Formula  Space group  Case  Functional  Mean atomic volume [Å³ per atom]  measured
dimolybdenum nitride  R-3m, #166  external pressure of 8 GPa  r2SCAN  11.7  Mo2N (I41/amd) at ambient pressure: volume = 11.76 Å³/atom (diffraction)
Rh4As4Se3S  Cm, #8  -  MACE-MPA-0+D3(BJ) (machine-learned potential)  17.8  -
RbCuSeTe2  C2/c, #15  -  MACE-MPA-0 (machine-learned potential)  31.3  -
SrAuIn2Ge  I4mm, #107  +1% uniaxial strain parallel to [110]  HSE06  24.9  -
CdAl2SeTe3  P1, #1  -  MS0  31.4  -
zinc-blende cadmium selenide  -  +3% biaxial strain parallel to (111)  bond-order (force field)  28.6  unstrained CdSe (P63mc): volume = 28.05 Å³/atom (diffraction)
ordered Ta0.75Nb0.25S2  R-3m, #166  -  vdW-DF-cx  19.1  -
LaPtCu4  P-6m2, #187  -  HISS+SOC  16.6  -
ordered Cd0.25Hg0.75S  P-43m, #215  -  rSCAN  25.9  -
Cu2AlInW4O16  C2, #5  -  PBEsol  11.0  -
Sc2RuIn  P4/mmm  at 6 GPa  r2SCAN  18.3  Sc2RuIn (P4/mmm) at ambient pressure: volume = 19.23 Å³/atom (293 K, diffraction)
D019 WCo3  P63/mmc  -3% biaxial strain in the (0001) plane  PET-OMat-S (machine-learned potential)  11.0  unstrained WCo3 (P63/mmc): volume = 11.69 Å³/atom (diffraction)
Sc3In2AgSe8  R3m  -  HSE06  25.7  -
ZrSnS4  P2/m, #10  -  r2SCAN+D3(BJ)  23.0  -
PbB2SeS3  C2  -  r2SCAN  20.1  -
MgTaCu2  Fm-3m  -  r2SCAN  14.6  -
LaCo  Cmcm, #63  -  r2SCAN  23.3  -
MgTl2Cl4  C2/m  -  r2SCAN  26.7  -
KBa2SbO  P4/mmm  -  PBEsol  29.8  -
magnesium telluride  P-3m1, #164  -  r2SCAN+D3(BJ)  32.8  MgTe (P63mc): volume = 32.42 Å³/atom (diffraction)
MgZnSn2Se3Te  Cm  -  vdW-DF2  32.1  -
EuGe2-type barium disilicide  -  -  r2SCAN  25.5  volume = 25.20 Å³/atom (diffraction)
Zn4SSe3  P3m1  -1.5% biaxial strain in the (0001) plane  LDA  20.6  -
MgZn3Te4  Pm  -  r2SCAN  29.9  -